Within HSE06@PBE, a neutral oxygen-site vacancy (next to 1 Mg and 3 Zn) in orthorhombic Zn4CdMgO6 in Pmm2 (cell size N_atoms = 24) is found to have a calculated max. energy gap near E_F of 1.637 eV and a calculated energy gap between occupied and unoccupied states of 1.637 eV.
Within r2SCAN, neutral cadmium on the tellurium site in monoclinic Cd4S2SeTe in Pm (cell size N_atoms = 32) is found to have a calculated max. energy gap near E_F of 0.737 eV and a calculated energy gap between occupied and unoccupied states of 0.396 eV.
A neutral oxygen interstitial in monoclinic AlGaO3 in Cm (cell size N_atoms = 30) was studied in PBE0@PBE, where its calculated max. energy gap near E_F equals 5.888 eV and its calculated energy gap between occupied and unoccupied states equals 5.888 eV. Experiment gives AlGaO3 (alloy, R-3c) a band gap of 6.45 eV (film, XPS energy-loss onset).
Within PBE, antimony substituting for sulfur (site 1 of 4) in trigonal Zn2CdS2Te in P3m1 (1 of 12 replaced) is found to have a calculated max. energy gap near E_F of 0.354 eV and a calculated energy gap between occupied and unoccupied states of 0.000 eV.
Within vdW-DF-C09, rhombohedral ordered InP0.75As0.25 in R3m (+1% biaxial epitaxial strain on (0001), i.e. {111} referred to the cubic parent cell) is found to have a calculated max. energy gap near E_F of 0.328 eV and a calculated energy gap between occupied and unoccupied states of 0.328 eV.
Bismuth substituting for sulfur (next to 3 Cd and 1 Zn) in trigonal ordered Cd0.5Zn0.5S in P3m1 (1 of 18 replaced) was studied in PBE (remark: doubtful: the moment doesn't fit the electron count, so bands are partly filled on this k-mesh), where its calculated max. energy gap near E_F equals 0.413 eV and its calculated energy gap between occupied and unoccupied states equals 0.000 eV.
cubic TiKRbCl6 in F-43m was studied in HSE03, where its calculated max. energy gap near E_F equals 3.141 eV and its calculated energy gap between occupied and unoccupied states equals 3.141 eV.
Within LDA, a neutral S interstitial in HfZrS4 in P2/m (24-atom cell) is found to have a calculated max. energy gap near E_F of 0.986 eV and a calculated energy gap between occupied and unoccupied states of 0.986 eV.
Palladium substituting for platinum in tetragonal PtK2Cl4 in P4/mmm (1 of 4 replaced) was studied in r2SCAN, where its calculated max. energy gap near E_F equals 1.694 eV and its calculated energy gap between occupied and unoccupied states equals 1.694 eV.
A neutral oxygen-site vacancy (site 4 of 4) in monoclinic TaLaO4 (cell size N_atoms = 24) was studied in HSE06@PBE, where its calculated max. energy gap near E_F equals 3.776 eV and its calculated energy gap between occupied and unoccupied states equals 1.517 eV.
Within PBE, indium substituting for calcium in tetragonal Ca2SrF6 in I4/mmm (In doping level: 10%) is found to have a calculated max. energy gap near E_F of 3.581 eV and a calculated energy gap between occupied and unoccupied states of 0.387 eV.
Within rSCAN, a neutral silicon-site vacancy in willemite-II Si3N4 (cell size N_atoms = 28) is found to have a calculated max. energy gap near E_F of 3.422 eV and a calculated energy gap between occupied and unoccupied states of 0.434 eV. Experimentally, undoped Si3N4 (amorphous) has a band gap of 5.0 eV (stoichiometric).
Within HSE06, hexagonal Sc2O2S in P63/mmc is found to have a calculated max. energy gap near E_F of 3.272 eV and a calculated energy gap between occupied and unoccupied states of 3.272 eV.
Within PBE, aluminum substituting for germanium in rhombohedral In4SiGe3O14 in R-3m (1 of 6 replaced) is found to have a calculated max. energy gap near E_F of 1.206 eV and a calculated energy gap between occupied and unoccupied states of 0.000 eV.
Within PBE, a neutral germanium-site vacancy (site 2 of 2) in monoclinic ordered Ge0.75Si0.25O2 in P2/m (cell size N_atoms = 48) (remark: doubtful: the moment doesn't fit the electron count, so bands are partly filled on this k-mesh) is found to have a calculated max. energy gap near E_F of 1.892 eV and a calculated energy gap between occupied and unoccupied states of 0.000 eV.
Bromine substituting for sulfur (site 4 of 7) in triclinic ordered SnS1.75Se0.25 in P1 (1 of 14 replaced) was studied in revPBE+D3(BJ), where its calculated max. energy gap near E_F equals 0.851 eV and its calculated energy gap between occupied and unoccupied states equals 0.000 eV.
Within rev-vdW-DF2, WMoTe2SSe in P1 is found to have a calculated max. energy gap near E_F of 0.658 eV and a calculated energy gap between occupied and unoccupied states of 0.658 eV.
A neutral hydrogen-site vacancy in rhombohedral LiH in R-3m ((111)-oriented, in-plane biaxial strain of -2.4%, supercell size 54 atoms) was studied in HSE06@PBE, where its calculated max. energy gap near E_F equals 2.068 eV, its calculated energy gap between occupied and unoccupied states equals 1.484 eV, its total spin moment per cell equals 1 μB and its maximum spin magnetic moment on a single atom equals 0.025 μB.
Within optB88-vdW, a two-dimensional crystal of Bi3SbTe6 is found to have a calculated max. energy gap near E_F of 0.877 eV and a calculated energy gap between occupied and unoccupied states of 0.877 eV.
Gallium substituting for cadmium in calcite-type CdCO3 (Ga doping level: 25%) was studied in r2SCAN, where its calculated max. energy gap near E_F equals 1.604 eV and its calculated energy gap between occupied and unoccupied states equals 0.000 eV.
Within LDA, neutral selenium on the sulfur site in orthorhombic ordered GeS0.5Se0.5 in Pmn21 (cell size N_atoms = 32) is found to have a calculated max. energy gap near E_F of 0.749 eV and a calculated energy gap between occupied and unoccupied states of 0.749 eV. Measurements on undoped GeS0.5Se0.5 (alloy, Pnma) find a band gap of 1.38 eV (polarised absorption and photoreflectance).
Tellurium substituting for arsenic (site 2 of 3) in triclinic Be4Ca2As3P in P1 (1 of 15 replaced) was studied in MS2, where its calculated max. energy gap near E_F equals 0.963 eV and its calculated energy gap between occupied and unoccupied states equals 0.000 eV.
Neutral selenium on the tellurium site (6-fold site) in a sheet of Sc2SeTe2 (cell size N_atoms = 35) was studied in HSE03, where its calculated max. energy gap near E_F equals 1.252 eV and its calculated energy gap between occupied and unoccupied states equals 1.252 eV.
Within PBE, TiSiC2 in P3m1 is found to have a calculated max. energy gap near E_F of 0.732 eV and a calculated energy gap between occupied and unoccupied states of 0.732 eV.